{"compound": "Ba2YNbO6 (BYNO)", "space_group": "Fm-3m, No. 225", "system": "(110) slab, thickness t = 8.9 Å", "method": "AM05", "theoretical electronic band gap [eV]": 2.38, "measured": "bulk Ba2YNbO6 (Fm-3m): band gap = 3.8 eV (powder, diffuse reflectance)"}
{"compound": "ordered Hf0.5Zr0.5S0.25Se1.75", "space_group": "P3m1, No. 156", "system": "point defect V_{Se}[0] (site 5 of 7), 48-atom simulation cell", "method": "HSE06+D3(BJ)", "remark": "doubtful: the moment doesn't fit the electron count, so bands are partly filled on this k-mesh", "theoretical largest eigenvalue gap in the neighborhood of the Fermi level [eV]": 0.340, "theoretical ε(lowest unoccupied) − ε(highest occupied) [eV]": 0.000, "total spin moment per cell [Bohr magnetons]": 1.5, "largest local spin magnetic moment μ_spin [Bohr magnetons]": 0.151}